1. tetragonal Y-Ti-Ru compound YTi2Ru3 (P4/mmm, no. 123): MACE-MPA-0 (machine-learned potential) (remark: without LO-TO splitting) maximum zone-center phonon frequency (no LO-TO splitting) 291 cm⁻¹
2. rhombohedral ruthenium metal(11-20) surface (R-3m, no. 166), t_film = 6.7 Å: DFT (PBEsol) theoretical energy gap 0.00 eV [measured: bulk Ru (P63/mmc): band gap = 0 eV (a metal, no gap)]
3. YRuAl11 (P-1), neutral Al vacancy (next to 12 Al, 1 Ru and 1 Y), 26-atom cell: HSEsol+SOC density of states within about 0.4 eV of the Fermi energy 0.328 states/eV per atom
4. triclinic potassium tribromide(010) surface (P-1, no. 2), t_film = 12.3 Å: DFT (PBEsol) surface energy γ 0.06 J/m^2
5. monoclinic hafnium titanium nitride Hf3TiN4 (C2/m, no. 12), oxygen dopant on a nitrogen site (site 1 of 5), sublattice concentration 1/24: DFT (PBEsol) density of states within about 0.4 eV of the Fermi energy 0.360 states/eV per atom
6. rhombohedral Mg-La-Pt-Al compound MgLaPt4Al2 (R-3m, no. 166), neutral antisite lanthanum on the magnesium sublattice, supercell size: 32 atoms: r2SCAN meta-GGA density of states within about 0.4 eV of the Fermi energy 0.387 states/eV per atom
7. monoclinic Cl2Cs2F4Ti(010) surface (C2/m, no. 12), t_film = 13.7 Å: HISS+SOC theoretical energy gap 5.48 eV
8. trigonal barium yttrium niobium oxide Ba3YNb2O9 (P-3m1, no. 164), neutral barium vacancy defect (site 1 of 2), pure-element reservoirs, 30-atom supercell: r2SCAN meta-GGA energy of formation 3.42 eV